r2SCAN gives Zr3MoN5 (space group P63/mcm) a cell volume per atom of 11.2 Å³/atom. r2SCAN+U+rVV10 gives the manganese tin oxide Mn₂Sn₂O₅ (space group Pc) a cell volume per atom of 13.4 Å³/atom. HSE06+D3 gives Mn₂Te₂Se (space group C2/m) a cell volume per atom of 23.2 Å³/atom. r2SCAN gives the zirconium tantalum carbide ZrTa₂C₂ (space group Cm) a cell volume per atom of 13.5 Å³/atom. r2SCAN predicts that the potassium manganese fluoride KMnF₆ (space group R-3) has a cell volume per atom of 13.6 Å³/atom. r2SCAN+U gives FeIn4SbO10 (space group Pm) a cell volume per atom of 12.1 Å³/atom. r2SCAN gives the radium rhodium copper hydride RaRhCuH₆ (space group P6₃/m) a cell volume per atom of 11.5 Å³/atom. BEEF-vdW gives La2Sn2Te (space group I4/mmm) a cell volume per atom of 32.4 Å³/atom. r2SCAN+U+rVV10 predicts that Cs2NaLuAl2V8Si14O46 (space group P2) has a cell volume per atom of 14.0 Å³/atom. r2SCAN gives TiAg₅Hg intermetallic (space group P4/nmm) a cell volume per atom of 17.7 Å³/atom. r2SCAN predicts that tetragonal BaCN₂ has a cell volume per atom of 16.3 Å³/atom. r2SCAN gives the titanium silicide Ti₄Si (space group P-1) a cell volume per atom of 16.4 Å³/atom. r2SCAN gives Y₃Se₂S (space group Immm) a cell volume per atom of 23.0 Å³/atom. r2SCAN predicts that the manganese iridium hydride Mn₃IrH (space group P-4m2) has a cell volume per atom of 11.5 Å³/atom. r2SCAN+rVV10 predicts that Ta₂NiO₄Se₂ (space group Pm) has a cell volume per atom of 14.9 Å³/atom. optB86b-vdW predicts that Cu₇Ge₈Sb₅S₂₄ (space group P1) has a cell volume per atom of 23.0 Å³/atom. r2SCAN predicts that the hafnium molybdenum oxide HfMo₂O₆ (space group P2₁/c) has a cell volume per atom of 11.5 Å³/atom. B3LYP gives ThTaN3 (space group Pnma) a cell volume per atom of 16.6 Å³/atom. r2SCAN+rVV10 gives Se (space group R-3) a cell volume per atom of 27.2 Å³/atom. In experiments on it, the volume is 27.51 Å³/atom (diffraction). r2SCAN predicts that CrNb15O13 (space group P4/nmm) has a cell volume per atom of 12.8 Å³/atom. r2SCAN+rVV10 gives the titanium niobium selenide TiNb₃Se₆ (space group P6₃22) a cell volume per atom of 20.4 Å³/atom. r2SCAN+rVV10 predicts that Pb₃PoS₂ (space group R-3m) has a cell volume per atom of 29.7 Å³/atom. r2SCAN gives the niobium vanadium oxide Nb₂V₅O₁₀ (space group P-1) a cell volume per atom of 11.2 Å³/atom. r2SCAN predicts that Heusler Pd₂TiIn has a cell volume per atom of 16.4 Å³/atom. r2SCAN+rVV10 gives WSe5 (space group P1) a cell volume per atom of 26.3 Å³/atom. r2SCAN gives cubic Hf₃N₄ (space group I-43d) a cell volume per atom of 10.8 Å³/atom. As measured, it has a volume of 10.75 Å³/atom (diffraction). r2SCAN predicts that Ge₂ReO₆ (space group P-31m) has a cell volume per atom of 9.9 Å³/atom. r2SCAN+rVV10 gives WSb₂Se₅ (space group P1) a cell volume per atom of 26.8 Å³/atom. r2SCAN+U+rVV10 predicts that AgMnSbO₄F₂ (space group P2₁/c) has a cell volume per atom of 11.3 Å³/atom. r2SCAN gives Ba₂GeO₃ (space group P-3) a cell volume per atom of 19.6 Å³/atom. r2SCAN+rVV10 predicts that Mg₃SiPN₅ (space group P2₁/c) has a cell volume per atom of 10.7 Å³/atom. r2SCAN+U predicts that CuCoInO4 (space group P4122) has a cell volume per atom of 10.8 Å³/atom.